First-principles data

r2SCAN meta-GGA gives Hf3ZrC2S2 in P-6m2, #187 (P-6m2 order with 15% unlike pairs) a computed band gap E_g of 0.0 eV. GW (G0W0 from r2SCAN) gives Ga2B3N5 in Cm, #8 (-1.5% biaxial strain in the (010) plane) a computed band gap E_g of 4.5 eV. AM05 predicts that ScInSi2 in P-3m1, #164 has a computed band gap E_g of 0.0 eV. HSE06 hybrid DFT gives AgCrP2S6 in P2/c, #13 (remark: not the ground state) a computed band gap E_g of 2.1 eV. In experiments on it, the optical gap is 1.32 eV (300 K, absorption onset from transmission and reflection). DFT (PBEsol) predicts that layered hexagonal MgMoN2 has a computed band gap E_g of 0.7 eV. SG4 gives V2Co in I4/mcm, #140 a computed band gap E_g of 0.0 eV. HSE06 hybrid DFT predicts that Al2GaN2As in I4mm, #107 has a computed band gap E_g of 0.0 eV. mBEEF predicts that RbScGaF7 in Amm2, #38 has a computed band gap E_g of 5.8 eV. DFT (PBEsol) gives Mg2Be2S3Te in Pmmm, #47 a computed band gap E_g of 0.0 eV. HSE12s predicts that Ca2Pd2GaSn3 in Cm, #8 (at 0.5 GPa) has a computed band gap E_g of 0.0 eV. HSE06 hybrid DFT predicts that HfMn2As2 in I4/mmm, #139 (-0.5% biaxial strain in the (110) plane) has a computed band gap E_g of 0.0 eV. HSE06+D3(BJ) gives Se3S2 in Cc, #9 a computed band gap E_g of 2.3 eV. SCAN+rVV10 gives TaS2 in R-3m, #166 a computed band gap E_g of 0.0 eV. r2SCAN meta-GGA gives Nb5Se4 in I4/m, #87 (+1.5% uniaxial strain along [100]) a computed band gap E_g of 0.0 eV. As measured, unstrained Nb5Se4 (I4/m) has a band gap of 0 eV (a metal, no gap). HSE06 hybrid DFT predicts that MgCd2HgS4 in I-42m, #121 (+1.6% uniaxial strain along [100]) has a computed band gap E_g of 2.2 eV. HSE12 predicts that NaCd2InS4 in Cm, #8 (on the lattice of AgCd2InS4) has a computed band gap E_g of 2.7 eV. r2SCAN+rVV10 gives ScNi2 in Fd-3m (+1% uniaxial strain along [001]) a computed band gap E_g of 0.0 eV. HSE06 hybrid DFT gives MgTiAg4 in Cmmm, #65 (+1.5% uniaxial strain along [100], other dimensions held) a computed band gap E_g of 0.0 eV. PBEsol+DMFT gives PtNi in Pmmn, #59 (+2% uniaxial strain along [001], other dimensions held) a computed band gap E_g of 0.0 eV. Experiment gives unstrained Pt0.5Ni0.5 (alloy, disordered fcc, Fm-3m) a band gap of 0 eV (a metal, no gap). r2SCAN+SOC gives TaW3Cu2 in Cmmm, #65 (-3% uniaxial strain along [010]) a computed band gap E_g of 0.0 eV. r2SCAN meta-GGA gives Fe5Ge in P-3m1, #164 (+0.5% biaxial strain in the (11-20) plane) a computed band gap E_g of 0.0 eV. HSE06 hybrid DFT predicts that Sc3Hf2N4 in R-3m, #166 (-0.5% uniaxial strain along [0001]) has a computed band gap E_g of 0.0 eV. Hartree-Fock gives MgVF5 in C2/c, #15 (on the lattice of MgInF5) a computed band gap E_g of 17.5 eV. DFT (PBEsol) predicts that TaNb2Ni2Al7 in Cm, #8 (at 16 GPa) has a computed band gap E_g of 0.0 eV.